Simulation summary

Q: What does DFT (r2SCAN) give for Cs3MnBr5 (space group I4/mcm)?
A: The density is 3.902 g/cm³, the mean distance to the nearest neighbour is 3.015 Å, the lattice constant a is 9.660 Å, the lattice constant c is 15.56 Å and the mean distance from the Mn site to its 4 nearest neighbours is 2.488 Å.
Experiment gives it a density of 3.95 g/cm³ (Cs3CoCl5 type, X-ray density, X-ray powder diffraction) and a = 9.596, c = 15.57 Å (295 K, powder X-ray diffraction).

Task: estimate the PBE+D3(BJ) result for W2V2S3Se5 (space group P3m1, trigonal).
Answer: density 7.176 g/cm³, mean distance to the nearest neighbour 2.440 Å, lattice constant a 3.232 Å, lattice constant c 24.57 Å and mean distance from the V site to its 6 nearest neighbours 2.415 Å

Q: What does DFT (r2SCAN) give for CrGeO3 (space group R-3, rhombohedral)?
A: The density is 4.522 g/cm³, the mean distance to the nearest neighbour is 1.841 Å, the lattice constant a is 4.938 Å, the lattice constant c is 18.01 Å and the mean distance from the Cr site to its 6 nearest neighbours is 1.970 Å.

Q: What does DFT (PBEsol) give for LaZn3Si2 (space group P6/mmm, hexagonal)?
A: The density is 6.132 g/cm³, the mean distance to the nearest neighbour is 2.660 Å, the lattice constant a is 5.552 Å, the lattice constant c is 3.968 Å and the mean distance from the Zn site to its 4 nearest neighbours is 2.551 Å.

Task: estimate the DFT (PBE) result for MoAg (space group R-3m, rhombohedral).
Answer: density 10.27 g/cm³, mean distance to the nearest neighbour 2.770 Å, lattice constant a 2.770 Å, lattice constant c 14.87 Å and shortest distance from Mo to another atom 2.770 Å

Task: estimate the DFT (PBEsol) result for Li3Mg2Bi2 (space group C2/m, monoclinic).
Answer: density 5.083 g/cm³, mean distance to the nearest neighbour 2.782 Å, lattice constant a 13.14 Å, lattice constant b 4.292 Å, lattice constant c 6.285 Å and β of the conventional cell 116.1 °

Q: What does DFT (r2SCAN) give for Cd4Bi6ICl (space group C2, monoclinic)?
A: The density is 7.181 g/cm³, the mean distance to the nearest neighbour is 2.825 Å, the lattice constant a is 8.891 Å, the lattice constant b is 10.74 Å, the lattice constant c is 9.264 Å and the β of the conventional cell is 102.8 °.

Q: What does DFT (PBEsol) give for Mo5Ni (space group P-6m2, hexagonal)?
A: The density is 10.12 g/cm³, the mean distance to the nearest neighbour is 2.657 Å, the lattice constant a is 2.706 Å, the lattice constant c is 13.93 Å and the mean distance from the Mo site to its 12 nearest neighbours is 2.772 Å.

Task: estimate the DFT (PBEsol) result for ordered Ge0.5Si0.5O2 (space group I-4, tetragonal).
Answer: density 2.962 g/cm³, mean distance to the nearest neighbour 1.649 Å, lattice constant a 4.983 Å, lattice constant c 7.439 Å and mean distance from the Ge site to its 4 nearest neighbours 1.745 Å

Task: estimate the DFT (PBE) result for ordered In1.5Ga0.5Se3 (space group R3, rhombohedral).
Answer: density 5.772 g/cm³, mean distance to the nearest neighbour 2.665 Å, lattice constant a 6.904 Å, lattice constant c 18.57 Å and mean distance from the Se site to its 4 nearest neighbours 2.764 Å
In experiments on In1.5Ga0.5Se3 (alloy, β-In2Se3 type), the density is 5.42 g/cm³ (X-ray density).

Q: What does DFT (PBEsol) give for AlBa2NbO6 (space group P4/mmm, tetragonal)?
A: The density is 6.423 g/cm³, the mean distance to the nearest neighbour is 2.125 Å, the lattice constant a is 3.994 Å, the lattice constant c is 7.950 Å and the mean distance from the Al site to its 6 nearest neighbours is 2.002 Å.

Q: What does DFT (PBE) give for ReO3-type tungsten trioxide (uniaxial strain ∥ [110]: -1%)?
A: The density is 6.889 g/cm³, the mean distance to the nearest neighbour is 1.911 Å, the shortest distance from O to its first shell of neighbours is 1.910 Å, the longest distance from O to its first shell of neighbours is 1.914 Å and the mean transverse strain is 0.338 %.
Experiment gives unstrained WO3 (P21/c) a density of 7.16 g/cm³.